Simulation summary

In the lab, undoped SnS2 (4-layer polytype, P63mc) shows a band gap of 2.22 eV (optical absorption). HSE06+D3(BJ) predicts that Sc substituting for Sn in 4H-SnS2 (P63mc) (1 in 8) has a calculated widest band gap in the vicinity of the Fermi level of 1.339 eV and a calculated energy gap between occupied and unoccupied states of 0.000 eV.

DFT (LDA) gives RbLiCl2 (100) (Cmcm) (film thickness 10.2 Å) (remark: doubtful: it includes the strain energy of another functional's geometry) a surface energy per unit area of 0.41 J/m².

TASK gives La3Pd (Pnma) a density of states within about 0.4 eV of the Fermi energy of 1.020 states/eV per atom.

DFT-PBEsol gives the (010) surface of InGa3N2As2 (Cm) (7.2 Å film) a surface energy per unit area of 0.00 J/m².

r2SCAN0 predicts that a neutral O vacancy (site 7 of 8) in Al2TaNbO8 (Cm) (36-atom cell) has a calculated widest band gap in the vicinity of the Fermi level of 3.597 eV and a calculated energy gap between occupied and unoccupied states of 2.708 eV.

DFT-HSE06 gives an atomically thin sheet of Cu2MoSe4 (I-42m) (3-layer stack) a calculated band gap of 1.66 eV.

DFT-r2SCAN predicts that Fe8Al5ZnGe2 (I4mm) (intermediate pair configuration) (remark: doubtful: the cells may be in different spin or electronic states, so their differences needn't come from the stated change) has a pair interaction energy E_int (negative values indicate attraction) of 0.589 eV.

DFT-r2SCAN gives substitutional Ga on the Ge site in HfRh6Ge3P (P-6m2) (1 of 9 replaced) a substitution energy of -0.11 eV.